{"formula": "In3 Ni1 O6", "sg": "P3̄1m", "xc": "r²SCAN+U", "density [g/cc]": 6.31, "energy relative to competing phases [meV per atom]": 156}
{"formula": "Fe4 Ge6 Ni2 Y3", "sg": "I4/mmm", "xc": "PBEsol", "shear modulus μ [GPa]": 59, "modulus of elasticity [GPa]": 155}
{"formula": "La2MoO6", "sg": "P-3c1", "xc": "SCAN", "average volume per atom [Å^3/atom]": 12.4, "experiment": "La2MoO6 (I-42m): volume 14.85 Å³/atom (diffraction)"}
{"formula": "As1 P1 Sr1 Zn2", "sg": "P2/m", "xc": "r²SCAN", "magnetic moment [μB/atom]": 0.00}
{"formula": "CaMnSiO5", "sg": "C2/c", "xc": "r²SCAN+U", "shear modulus μ [GPa]": 71, "modulus of elasticity [GPa]": 184}
{"formula": "Au2 Hf1 Pt1 Sr1", "sg": "Cmcm", "xc": "r²SCAN", "calculated electronic band gap [eV]": 0.00}
{"formula": "YNiRuIr", "sg": "Cm", "xc": "r²SCAN", "density [g/cc]": 11.26, "atomization energy per atom [eV/atom]": 6.00, "N(EF) [per eV per atom]": 0.831}
{"formula": "BaReO3", "sg": "C2/m", "case": "(11-1) surface", "xc": "r²SCAN", "surface energy γ [J/m2]": 0.49}
{"formula": "La2 Ni1 S6 Zn1", "sg": "P1̄", "xc": "r²SCAN+rVV10", "E_form [eV/atom]": -1.52}
{"formula": "Ge1 Mn3 Nb4", "sg": "Im3̄m", "case": "non-spin-polarized", "xc": "r²SCAN", "average volume per atom [Å^3/atom]": 14.8}
{"formula": "CoBi3", "sg": "P-3", "case": "double counting: fixed, bands: r2scan, kelvin: 600", "xc": "r²SCAN+DMFT at 600 K with a fixed double counting", "spectral weight on magnetic ions normalised to the total at the poorer edge of the DMFT energy gap, assigned 0 if there is no gap or a broad band sets it [%]": 0.00}
{"formula": "NbMn3C", "sg": "P4/nmm", "xc": "r²SCAN", "E_form [eV/atom]": -0.25}
{"formula": "Cu1 F7 Sr1 Zn1", "sg": "P2₁/m", "xc": "r²SCAN", "density [g/cc]": 4.60, "energy relative to competing phases [meV per atom]": -17, "atomization energy per atom [eV/atom]": 4.06}
{"formula": "CuAl2-type iron distannide", "xc": "r²SCAN", "magnetic moment [μB/atom]": 0.00}
{"formula": "NiPd8In3", "sg": "Fmmm", "case": "u: 7.2, double counting: fixed, kelvin: 600", "xc": "PBEsol+DMFT at 600 K with U = 7.2 eV and a fixed double counting", "spectral weight on magnetic ions normalised to the total at the poorer edge of the DMFT energy gap, assigned 0 if there is no gap or a broad band sets it [%]": 0.00}
{"formula": "C1 Mn2 N3", "sg": "P4̄m2", "xc": "r²SCAN+rVV10", "remark": "not an altermagnet", "current spin polarization P (maximized over direction) [%]": 0.00}
{"formula": "O4 Ru1 Si1", "sg": "C2", "xc": "r²SCAN", "remark": "the magnetic order is undecided", "site magnetic moment (max.) [Bohr magnetons]": 0.98, "μ_0M_s [T]": 0.03, "magnitude of the spin polarization at the Fermi level [%]": 8}
{"formula": "Ir5 Si1 Ta2", "sg": "Cmc2₁", "xc": "r²SCAN", "average volume per atom [Å^3/atom]": 14.9}
{"formula": "ScRh3Al", "sg": "C2/m", "xc": "r²SCAN", "magnetic moment [μB/atom]": 0.00}
{"formula": "Cs4 N10 O1", "sg": "C2", "xc": "HSE06", "calculated electronic band gap [eV]": 2.11}
{"formula": "Ge1 Sn2 Sr5", "sg": "Pbcm", "xc": "r²SCAN", "average volume per atom [Å^3/atom]": 36.3}
{"formula": "BiGaTiS5", "sg": "P-1", "xc": "r²SCAN+rVV10", "density [g/cc]": 4.57, "energy relative to competing phases [meV per atom]": 90, "atomization energy per atom [eV/atom]": 4.11}
{"formula": "Al2 Ba2 Te5", "sg": "C2/c", "xc": "r²SCAN", "average volume per atom [Å^3/atom]": 38.0}
{"formula": "Cu3 Pd4 V1", "sg": "Im3̄m", "case": "double counting: fixed, bands: pbesol, kelvin: 600", "xc": "PBEsol+DMFT at 600 K with a fixed double counting, paramagnetic", "DMFT spectral gap in the paramagnetic state [eV]": 0.0, "largest screened local moment along one axis from paramagnetic DMFT [Bohr magnetons]": 2.20, "largest equal-time local moment ⟨m_z²⟩^(1/2) from dynamical mean-field theory (DMFT) [Bohr magnetons]": 2.67}
{"formula": "Bi1 W1", "sg": "P3̄m1", "xc": "r²SCAN+rVV10", "density [g/cc]": 12.84, "energy relative to competing phases [meV per atom]": 63, "atomization energy per atom [eV/atom]": 5.41, "N(EF) [per eV per atom]": 0.29}
{"formula": "Cu2RhO2F", "sg": "R-3m", "xc": "r²SCAN", "E_form [eV/atom]": -0.91}
{"formula": "Co₂P (dicobalt phosphide)", "sg": "Fm3̄m", "xc": "r²SCAN+rVV10", "magnetic moment [μB/atom]": 0.00}
{"formula": "FeIrO3", "sg": "P63/mmc", "xc": "r²SCAN", "magnetic moment [μB/atom]": 0.00}
{"formula": "Mo1 Ni2 Si2", "sg": "C2/c", "xc": "r²SCAN", "magnetic moment [μB/atom]": 0.00}
{"formula": "(1 1 2)-oriented Mo1 V1 surface", "sg": "Imma", "xc": "r²SCAN", "surface energy γ [J/m2]": 2.91}
{"formula": "BiNiO₃ (bismuth nickelate)", "sg": "R3", "xc": "r²SCAN+U", "shear modulus μ [GPa]": 60, "modulus of elasticity [GPa]": 158}
{"formula": "Hg2 Sc1 Sn1", "sg": "I4/mmm", "xc": "r²SCAN+rVV10", "density [g/cc]": 9.98, "energy relative to competing phases [meV per atom]": 99, "atomization energy per atom [eV/atom]": 2.56, "N(EF) [per eV per atom]": 0.39}